DFT (r2SCAN) predicts that In2AlN3 (R3) has a reciprocal of the direction-averaged inverse hole effective mass of 0.398 mₑ. PET-OMat-S (machine-learned potential) gives WTiO4 (P21/c) (+2% uniaxial strain along [100]) a cell volume per atom of 11.6 A^3/atom. PBE0 gives orthorhombic Sn₂SbNbO₆ (Amm2) a calculated energy gap of 2.55 eV. vdW-DF predicts that rhombohedral TiAl₂SrO₆ (R32) has a reciprocal of the direction-averaged inverse hole effective mass of 1.409 mₑ. DFT-PBEsol gives tetragonal FeMn (P4/mmm) (remark: doubtful) a density of states within about 0.2 eV of the Fermi energy of 1.476 states/eV per atom and a Fermi-surface average of vF of 3.303 10⁵ m/s. DFT (r2SCAN) gives In2B4N3P3 (Cm) (remark: doubtful: it includes the strain energy of another functional's geometry) a heat of formation of -0.12 eV atom⁻¹. r2SCAN+rVV10 predicts that AlB2N3 (R32) (at 2 GPa) has a cell volume per atom of 9.4 A^3/atom. PBEsol+D3 predicts that orthorhombic zinc metasilicate (Imm2) (under biaxial strain of +1% in the (010) plane) has an effective mass of electrons of 0.32 mₑ. LDA (VWN) gives orthorhombic Mg₃PbS₂Se₂ (Cmmm) a reciprocal of the direction-averaged inverse hole effective mass of 0.491 mₑ. PET-OMAD-S (machine-learned potential) predicts that Hf2TiSiO8 (I-4m2) (+3.6% shear strain between [110] and [001]) has an E(ε) − E(0) of 2.625 meV/atom and a shearing stress of 2.099 GPa. PET-OMAD-S+D3(BJ) (machine-learned potential) predicts that Cd2Zn3Se4Te (Imm2) (+3% biaxial strain in the (001) plane, other dimensions held) has an E(ε) − E(0) of 16.48 meV/atom and an avg. in-plane stress (+ = tension) of 3.315 GPa. PBE+D3(BJ) predicts that monoclinic PtSnS₄ (C2/m) (remark: without LO-TO splitting) has a maximum zone-center phonon frequency (no LO-TO splitting) of 330 cm-1. WC predicts that hexagonal SnAuLu (P6₃mc) (at 4.5 GPa) has a cell volume per atom of 21.3 A^3/atom. In the lab, SnAuLu (F-43m) at ambient pressure shows a volume of 23.58 Å³/atom (diffraction). DFT-PBEsol predicts that monoclinic Zn₄CdO₅ (Cm) (remark: doubtful: the gap is so narrow that the bands may be inverted) has an effective mass of electrons of 0.06 mₑ. DFT-PBEsol gives K6ZnS4 (P63mc) (+0.75% uniaxial strain along [11-20]) an effective mass of electrons of 0.35 mₑ. DFT-PBEsol predicts that Zr2TlC (P63/mmc) (+1.5% biaxial strain in the (11-20) plane) has a density of states within about 0.2 eV of the Fermi energy of 0.290 states/eV per atom, an E(ε) − E(0) of 6.266 meV/atom and an avg. in-plane stress (+ = tension) of 3.984 GPa. DFT (LDA) gives RbGaCuN2 (P-4m2) a heat of formation of 0.06 eV atom⁻¹. HSE06@PBE gives monoclinic KCsGe₂Br₆ (Pm) (-2% [100] uniaxial strain) a calculated energy gap of 3.89 eV. BLYP gives tetragonal Ni₂CdO₄ (I4₁/a) (remark: doubtful: it includes the strain energy of another functional's geometry) an energy relative to the Fd3̄m phase of -7.96 meV/atom. PET-OMAD-S (machine-learned potential) predicts that In2GaP3 (P3m1) has a heat of formation of -0.24 eV atom⁻¹. HSEsol predicts that rhombohedral MnInF₃ (R3m) has a largest local spin magnetic moment μ_spin of 4.640 μB. revPBE predicts that hexagonal AgCo (P6̄m2) (ferromagnetic (101̄1) sheets with alternating magnetization) has a net spin moment of 0.00 μB/atom. PBE0@PBE predicts that trigonal ZnCdS₂ (P3m1) (+2.4% biaxial strain in (101̄0), no Poisson relaxation) has a calculated energy gap of 2.73 eV. PBE+D3(BJ) gives orthorhombic AlGa₃As₄ (Amm2) (-3% [001] uniaxial strain) a calculated Eg (direct) of 0.330 eV. Experimentally, Ga0.75Al0.25As (alloy, F-43m) has a band gap of 1.81 eV (film, 300 K, direct, reflectivity). MACE-MPA-0 (machine-learned potential) predicts that rhombohedral NiCo₃Si₈ (R3̄m) has a cell volume per atom of 13.1 A^3/atom. PBE+D3(BJ) predicts that monoclinic W₃NbS₂Se₆ (Cm) (under biaxial strain of +1.6% in the (001) plane) has a longest S bond length in the first coordination shell of 2.452 Å and an ε⊥ (normal to the (001) plane) of -0.626 %. DFT-PBEsol gives a 2D sheet of BiInPBr (both in-plane lattice constants changed by +4%) (remark: doubtful) a conduction band minimum below the vacuum level of 5.07 eV. HSE06@PBE predicts that rhombohedral AlIn₃O₆ (R3) (under biaxial strain of -0.8% in the (0001) plane) has a calculated Eg (direct) of 3.217 eV. DFT (LDA) gives α-cristobalite germania (P4₁2₁2) an elastic tensor component C33 of 55.43 GPa and an elastic tensor component C44 of 49.37 GPa. PET-OMat-S (machine-learned potential) gives rhombohedral GaScY₂N₄ (R3̄m) a heat of formation of -1.33 eV atom⁻¹. DFT-PBE predicts that Nb3Si (Pm-3m) has a heat of formation of -0.25 eV atom⁻¹. PET-OMat-S (machine-learned potential) predicts that CaF2-type nickel disilicide (remark: without LO-TO splitting) has a maximum zone-center phonon frequency (no LO-TO splitting) of 300 cm-1.